First-principles data

AlInCu2O4 [C2/c] by r2SCAN meta-GGA -> formation energy -1.76 eV per atom
Al2AcYO6 [R32] by r2SCAN meta-GGA -> ρ 7.10 g/cm^3, cohesive energy Ec 6.74 eV per atom
Cu2BaS2 [C2/m], gap: HSE06, wavelength: 589, thickness: 500 by r2SCAN with independent particles and HSE06's gap, where absorption reaches 1 per μm (remark: by direct transitions alone, 0.34 eV above the indirect gap) -> photon energy at α = 1 × 10⁴ cm⁻¹ 2.02 eV
TiAl3-type Ga3Hf by r2SCAN meta-GGA -> average volume per atom 16.8 Å^3/atom [expt.: volume = 17.01 Å³/atom (diffraction)]
crystal of Ga2O3 grown at anion share 1 and a temperature of 1300 °C, with magnesium doping of 10^19.3 per cm³ by our DFT code (r2SCAN) -> EA − EV 0.385 eV
PdLi2H6 [Fm-3m] by r2SCAN+rVV10 -> ρ 2.88 g/cm^3, decomposition energy ΔEd (compound minus competing phases) 47 meV/atom, cohesive energy Ec 2.65 eV per atom
NiLaSi [I41md] by r2SCAN meta-GGA -> ρ 6.11 g/cm^3, cohesive energy Ec 5.15 eV per atom, density of states at the Fermi level 0.81 per eV per atom
InIrCaH6 [F-43m] by GGA-PBEsol -> net magnetization 0.00 μB/atom
NdPt2H2 [P6/mmm], (21-31) surface by r2SCAN meta-GGA -> work function Φ 3.92 eV
InCl3(001) surface [C2/m] by r2SCAN+rVV10 -> ionisation energy 8.41 eV
Sn2CuNb4Si [I4/mcm] by r2SCAN meta-GGA -> ρ 8.37 g/cm^3, decomposition energy ΔEd (compound minus competing phases) -26 meV/atom, cohesive energy Ec 5.48 eV per atom, density of states at the Fermi level 0.32 per eV per atom
MgCa2Ge2 [P4/mbm] by r2SCAN meta-GGA -> average volume per atom 24.1 Å^3/atom
CsCl-type OsHf(211) surface by r2SCAN meta-GGA -> work function Φ 3.59 eV
PbRb4O4 [P-1] by r2SCAN meta-GGA -> ρ 4.83 g/cm^3, decomposition energy ΔEd (compound minus competing phases) -78 meV/atom, cohesive energy Ec 3.27 eV per atom
ArTl2BaO2 [R-3m] by rev-vdW-DF2 -> net magnetization 0.00 μB/atom
GaSb doped to 10^19.15 cm⁻³ with zinc, grown at 500 °C in 10^−1 bar of hydrogen with the anion chemical potential a fraction 0.7 of the way from the anion-poor to the anion-rich limit, and subsequently annealed at 400 °C by VASP (PBEsol with hybrid band edges) -> log₁₀(p/cm⁻³) 19.15, log10(compensating charge concentration [cm^-3]) 14.47, dopant supersaturation -0.419 eV
Al8Tc4Ca [I4/mmm] by r2SCAN meta-GGA -> net magnetization 0.00 μB/atom
SnSe, doped with 10^19.95 cm⁻³ Na, grown at 700 °C with anion share 1 by VASP (PBEsol with hybrid band edges) -> log₁₀(p/cm⁻³) 20.01, EA − EV 0.00163 eV, dopant supersaturation -0.219 eV
K2VO6P [Cc] by r2SCAN meta-GGA -> ρ 2.56 g/cm^3, decomposition energy ΔEd (compound minus competing phases) 17 meV/atom, cohesive energy Ec 5.18 eV per atom
Pt2Pd2SeS3(203) surface [P-4m2] by r2SCAN+rVV10 -> specific surface energy 1.10 J/m2
Li2BaPd2 [I4/mmm], (110) surface by r2SCAN meta-GGA -> work function Φ 2.66 eV
VKTeO6 [P3], neutral vacant oxygen site by r2SCAN+U -> vacancy-induced change in total magnetic moment 0.00 μ_B
LaPd2Ge [Pnma] by r2SCAN+rVV10 -> net magnetization 0.00 μB/atom
MgCu4Sn-type Ni4MgY by r2SCAN meta-GGA (remark: the magnetic order is undecided) -> net magnetization 0.08 μB/atom